{"formula": "ZrSnGeSiO8", "sg": "I-4, no. 82", "xc": "AM05", "calculated energy band gap [eV]": 2.69}
{"formula": "WSSe", "sg": "Cm, no. 8", "case": "freestanding sheet, 1-layer slab", "xc": "r2SCAN+rVV10", "remark": "doubtful", "E_vac − E_VBM [eV]": 5.69}
{"formula": "CsKCl2", "sg": "P21/m, no. 11", "case": "Vac_Cl^{0} defect (7-fold site), 32-atom simulation cell", "xc": "PBEsol", "net magnetic moment of the simulation cell (spin only) [Bohr magnetons]": 0.967, "largest local spin magnetic moment μ_spin [Bohr magnetons]": 0.017}
{"formula": "Lu4Al3GaO12", "sg": "R3, no. 146", "xc": "PBE", "directionally averaged hole effective mass (harmonic mean) [m_e]": 1.671, "LuAlO3–LuGaO3 mixing energy (R32 endmembers as reference) [meV/atom]": -0.241}
{"formula": "Pt", "sg": "Fm-3m", "case": "(001) surface, 7.9 Å film", "measured": "bulk Pt (Fm-3m): band gap = 0 eV (a metal, no gap)", "xc": "revPBE", "calculated energy band gap [eV]": 0.00}
{"formula": "hcp Hf", "sg": "P63/mmc", "xc": "PBEsol", "density of states N(E) averaged over approximately E_F ± 0.4 eV [states/eV per atom]": 0.879, "direction-averaged ω_p [eV]": 4.291, "intraband plasma energy for polarisation parallel to the basal plane [eV]": 4.208, "bare c-axis plasma frequency ω_p,c [eV]": 4.452, "⟨ρλ⟩ (orientational average) [10⁻¹⁶ Ω m²]": 13.32, "in-plane ρ_0 × λ (⊥ c) [10⁻¹⁶ Ω m²]": 14.77}
{"formula": "In3NP2", "sg": "Pm", "case": "O substituting for N (site 2 of 2), 1 in 4", "xc": "PBEsol", "substitution energy [eV]": -2.36}
{"formula": "Ni2Cu5 (100)", "sg": "C2/m, no. 12", "case": "slab thickness = 12.4 Å", "xc": "r²SCAN", "density of states N(E) averaged over approximately E_F ± 0.2 eV [states/eV per atom]": 0.592}
{"formula": "TiMoWNiGe8", "sg": "Pm, no. 6", "xc": "PBE", "cell volume per atom [Å^3/atom]": 16.3}
{"formula": "GeSi2 (001)", "sg": "C2/m, no. 12", "case": "3.8-Å-thick slab passivated with hydrogen", "xc": "vdW-DF-cx", "EA [eV]": 3.02}
{"formula": "TiNbGa2 (110)", "sg": "Pmmm, no. 47", "case": "slab thickness = 11.4 Å", "xc": "r²SCAN", "work function φ [eV]": 4.60}
{"formula": "LaTeF", "sg": "P4/nmm", "case": "(100) surface, 6.4 Å film", "xc": "HSE06", "calculated direct gap E_g,dir [eV]": 1.604}
{"formula": "Si2CGe (11-20)", "sg": "R3m, no. 160", "case": "slab thickness = 8.5 Å", "xc": "PBE+D3(BJ)", "work function φ [eV]": 4.59}
{"formula": "Au (gold)", "case": "(001) facet, slab thickness = 10.3 Å", "xc": "PBEsol", "density of states N(E) averaged over approximately E_F ± 0.2 eV [states/eV per atom]": 0.265}
{"formula": "CrNiTe2 (11-20)", "sg": "P-3m1, no. 164", "case": "slab thickness = 4.0 Å", "xc": "PBE", "remark": "doubtful", "total magnetic moment per atom [μB/atom]": 0.52}
{"formula": "V2Si3C5", "sg": "P3m1", "case": "Ga substituting for Si (site 2 of 3), 1 in 12", "xc": "PBE", "substitution energy [eV]": 1.57}
{"formula": "PtCoO2", "sg": "R-3m", "case": "N substituting for O, 25% N", "xc": "PBEsol", "lattice constant a [angstrom]": 2.783, "lattice constant c [angstrom]": 17.92, "avg. dopant–NN distance (4 neighbors) [angstrom]": 1.878, "per-atom volume change ΔV/V_0 [%]": -0.718}
{"formula": "ZrO2", "sg": "P42/nmc", "case": "(100) surface, 9.0 Å film", "measured": "ZrO2 (tetragonal, P42/nmc): mean surface energy = 0.9 J/m² (powder, nanostructure, surface enthalpy, nanocrystalline, area from XRD crystallite size, oxide melt solution calorimetry)", "xc": "PBEsol", "surface formation energy [J/m^2]": 1.51}
{"formula": "HfZr2S6", "sg": "P-3m1", "case": "(11-20) surface, 7.0 Å film", "xc": "LDA", "E_vac − E_VBM [eV]": 5.86}
{"formula": "cubic Ag2O", "sg": "Pn-3m", "case": "(111) surface, 8.1 Å film", "xc": "PBEsol", "E_vac − E_VBM [eV]": 5.14}
{"formula": "HfZrS4", "sg": "C2/m", "xc": "LDA", "cell volume per atom [Å^3/atom]": 20.8}
{"formula": "MgCdSi2As4", "sg": "I-4, no. 82", "xc": "r2SCAN+D3(BJ)", "directionally averaged hole effective mass (harmonic mean) [m_e]": 0.250}
{"formula": "ZnTe (zinc telluride)", "sg": "P63mc, no. 186", "measured": "ZnTe (F-43m): volume = 28.22 Å³/atom (diffraction)", "xc": "bond-order (force field)", "cell volume per atom [Å^3/atom]": 27.4}
{"formula": "Cu (copper)", "case": "(311) facet, slab thickness = 4.3 Å", "xc": "PBEsol", "mean nearest-neighbour distance [angstrom]": 2.424, "z_max − z_min of the slab's atomic positions [angstrom]": 2.930, "minimum distance between any two atoms [angstrom]": 2.424}
{"formula": "rock-salt magnesium sulfide", "case": "S_i^{0} defect, Mg-rich environment, 32 atoms per supercell", "xc": "PBE", "remark": "doubtful: the cell, or its vacuum, may be too small for this result", "formation energy [eV]": 5.43}
{"formula": "In6TeSSe4", "sg": "Cm, no. 8", "xc": "PBEsol+D3(BJ)", "calculated energy band gap [eV]": 0.61}
{"formula": "malayaite (CaSnSiO5)", "case": "Ge_Si defect, 1 of 4 replaced", "xc": "HSE06@PBE", "calculated widest band gap in the vicinity of the Fermi level [eV]": 5.048, "calculated energy of the lowest unoccupied state relative to the highest occupied state [eV]": 5.048}
{"formula": "HfTiC", "sg": "Cmmm, no. 65", "case": "vanadium replacing titanium, 1 of 8 replaced", "xc": "PBEsol", "density of states N(E) averaged over approximately E_F ± 0.4 eV [states/eV per atom]": 0.590}
{"formula": "K3Na3B2S6", "sg": "P-1, no. 2", "case": "Vac_S^{0} defect (site 2 of 3), 28 atoms per supercell, pure elements as reference", "xc": "PBE", "remark": "doubtful: it includes the strain energy of another functional's geometry", "formation energy [eV]": 3.78}
{"formula": "Ir4Pt", "sg": "I4/m", "case": "(110) surface, 8.6 Å film", "xc": "LDA", "remark": "doubtful: it includes the strain energy of another functional's geometry", "surface formation energy [J/m^2]": 3.78}
{"formula": "Mg2ZnS3", "sg": "Immm, no. 71", "xc": "r2SCAN0", "calculated widest band gap in the vicinity of the Fermi level [eV]": 3.475, "calculated energy of the lowest unoccupied state relative to the highest occupied state [eV]": 3.475}
{"formula": "WMoSTe3", "sg": "Pmc21", "case": "sheet, 2 layers", "xc": "MS2", "remark": "doubtful", "E_vac − E_VBM [eV]": 4.39}